{"compound": "Ge2N2O", "space_group": "Cmc21", "method": "PET-OMAD-S (machine-learned potential)", "lattice thermal conductivity at 300 K, averaged over x, y and z [W/mK]": 32.24, "average lattice thermal conductivity of the isotopically pure crystal at 300 K [W/mK]": 33.86}
{"compound": "GaAlAs2", "space_group": "P2/m, monoclinic", "method": "PET-OMAD-S (machine-learned potential)", "lattice thermal conductivity at 300 K, averaged over x, y and z [W/mK]": 16.81, "average lattice thermal conductivity of the isotopically pure crystal at 300 K [W/mK]": 16.97, "expt.": "Al0.5Ga0.5As (alloy, F-43m): thermal conductivity 11 W/(m K) (alloy)"}
{"compound": "Ga2SiS", "space_group": "I-42d, tetragonal", "method": "r2SCAN", "remark": "doubtful: two programs disagree under PBEsol", "lattice thermal conductivity at 300 K, averaged over x, y and z [W/mK]": 13.46, "in-plane (⊥ c) lattice thermal conductivity at 300 K [W/mK]": 13.51, "phonon thermal conductivity along the c-axis at 300 K [W/mK]": 13.35, "average lattice thermal conductivity of the isotopically pure crystal at 300 K [W/mK]": 13.67}
{"compound": "GaAlB2N4", "space_group": "R3m, rhombohedral", "system": "(0001) plane strained biaxially by +1%", "method": "PET-OMAD-S (machine-learned potential)", "lattice thermal conductivity at 300 K, averaged over x, y and z [W/mK]": 22.45, "in-plane (⊥ c) lattice thermal conductivity at 300 K [W/mK]": 26.55, "average lattice thermal conductivity of the isotopically pure crystal at 300 K [W/mK]": 23.04}
{"compound": "wurtzite zinc telluride", "method": "PET-OMat-S (machine-learned potential)", "lattice thermal conductivity at 300 K, averaged over x, y and z [W/mK]": 13.73, "in-plane (⊥ c) lattice thermal conductivity at 300 K [W/mK]": 13.64, "phonon thermal conductivity along the c-axis at 300 K [W/mK]": 13.90, "average lattice thermal conductivity of the isotopically pure crystal at 300 K [W/mK]": 14.16, "expt.": "ZnTe (cubic, F-43m): thermal conductivity 0.18 W/(cm K) (300 K)"}
{"compound": "BeZnSeTe", "space_group": "P3m1, trigonal", "method": "r2SCAN", "lattice thermal conductivity at 300 K, averaged over x, y and z [W/mK]": 20.08, "in-plane (⊥ c) lattice thermal conductivity at 300 K [W/mK]": 21.67, "phonon thermal conductivity along the c-axis at 300 K [W/mK]": 16.89, "average lattice thermal conductivity of the isotopically pure crystal at 300 K [W/mK]": 21.94}
{"compound": "RbLiZnO2", "space_group": "I-4m2, tetragonal", "method": "r2SCAN", "lattice thermal conductivity at 300 K, averaged over x, y and z [W/mK]": 3.992, "in-plane (⊥ c) lattice thermal conductivity at 300 K [W/mK]": 5.274, "phonon thermal conductivity along the c-axis at 300 K [W/mK]": 1.427, "average lattice thermal conductivity of the isotopically pure crystal at 300 K [W/mK]": 4.048}
{"compound": "Hg5Se2Te3", "space_group": "R3m, rhombohedral", "method": "PBEsol", "remark": "doubtful: two programs disagree under PBEsol", "lattice thermal conductivity at 300 K, averaged over x, y and z [W/mK]": 1.189, "in-plane (⊥ c) lattice thermal conductivity at 300 K [W/mK]": 1.279, "phonon thermal conductivity along the c-axis at 300 K [W/mK]": 1.009, "average lattice thermal conductivity of the isotopically pure crystal at 300 K [W/mK]": 1.192, "expt.": "HgTe0.6Se0.4 (alloy, zincblende, F-43m): thermal conductivity 0.58 W/(m K) (polycrystal, 293 K, lattice part)"}
{"compound": "CuIn2AsSe2", "space_group": "I-4m2, tetragonal", "method": "PET-OMAD-S (machine-learned potential)", "lattice thermal conductivity at 300 K, averaged over x, y and z [W/mK]": 7.217, "in-plane (⊥ c) lattice thermal conductivity at 300 K [W/mK]": 8.075, "phonon thermal conductivity along the c-axis at 300 K [W/mK]": 5.500, "average lattice thermal conductivity of the isotopically pure crystal at 300 K [W/mK]": 7.255}
{"compound": "SiSn", "space_group": "R-3m", "method": "r2SCAN", "remark": "doubtful; metallic, and in good metals electrons carry most of the heat; the lattice part leaves out scattering by electrons, so may be too high", "lattice thermal conductivity at 300 K, averaged over x, y and z [W/mK]": 14.89, "phonon thermal conductivity along the c-axis at 300 K [W/mK]": 10.31, "average lattice thermal conductivity of the isotopically pure crystal at 300 K [W/mK]": 15.50}
{"compound": "Y2O2Te (yttrium oxytelluride)", "space_group": "I4/mmm, tetragonal", "system": "(110) plane strained biaxially by -1.6%", "method": "PET-OMAD-S (machine-learned potential)", "lattice thermal conductivity at 300 K, averaged over x, y and z [W/mK]": 13.78, "in-plane (⊥ c) lattice thermal conductivity at 300 K [W/mK]": 17.14, "phonon thermal conductivity along the c-axis at 300 K [W/mK]": 7.048, "average lattice thermal conductivity of the isotopically pure crystal at 300 K [W/mK]": 14.11}
{"compound": "RbNa2BN2", "space_group": "I4/mmm, tetragonal", "method": "r2SCAN", "lattice thermal conductivity at 300 K, averaged over x, y and z [W/mK]": 3.435, "in-plane (⊥ c) lattice thermal conductivity at 300 K [W/mK]": 3.666, "phonon thermal conductivity along the c-axis at 300 K [W/mK]": 2.972, "average lattice thermal conductivity of the isotopically pure crystal at 300 K [W/mK]": 3.441}
{"compound": "In5GaN6", "space_group": "P3m1, trigonal", "method": "PET-MAD-S 1.6 (machine-learned potential)", "lattice thermal conductivity at 300 K, averaged over x, y and z [W/mK]": 49.29, "in-plane (⊥ c) lattice thermal conductivity at 300 K [W/mK]": 54.35, "phonon thermal conductivity along the c-axis at 300 K [W/mK]": 39.15, "average lattice thermal conductivity of the isotopically pure crystal at 300 K [W/mK]": 49.92}
{"compound": "MgCN2 (magnesium cyanamide)", "space_group": "R-3m, rhombohedral", "method": "r2SCAN", "lattice thermal conductivity at 300 K, averaged over x, y and z [W/mK]": 27.86, "in-plane (⊥ c) lattice thermal conductivity at 300 K [W/mK]": 26.34, "phonon thermal conductivity along the c-axis at 300 K [W/mK]": 30.91, "average lattice thermal conductivity of the isotopically pure crystal at 300 K [W/mK]": 28.96}
{"compound": "cubic indium phosphide", "space_group": "F-43m, cubic", "method": "PBEsol", "lattice thermal conductivity at 300 K, averaged over x, y and z [W/mK]": 65.76, "average lattice thermal conductivity of the isotopically pure crystal at 300 K [W/mK]": 66.48, "expt.": "thermal conductivity 68 W/(m K) (300 K, handbook value)"}
{"compound": "lonsdaleite silicon", "system": "(10-10) plane strained biaxially by -3%", "method": "PET-OMAD-S (machine-learned potential)", "lattice thermal conductivity at 300 K, averaged over x, y and z [W/mK]": 89.83, "in-plane (⊥ c) lattice thermal conductivity at 300 K [W/mK]": 91.40, "phonon thermal conductivity along the c-axis at 300 K [W/mK]": 86.68, "average lattice thermal conductivity of the isotopically pure crystal at 300 K [W/mK]": 94.82, "expt.": "unstrained Si (diamond, Fd-3m): thermal conductivity 1.5 W/(cm K)"}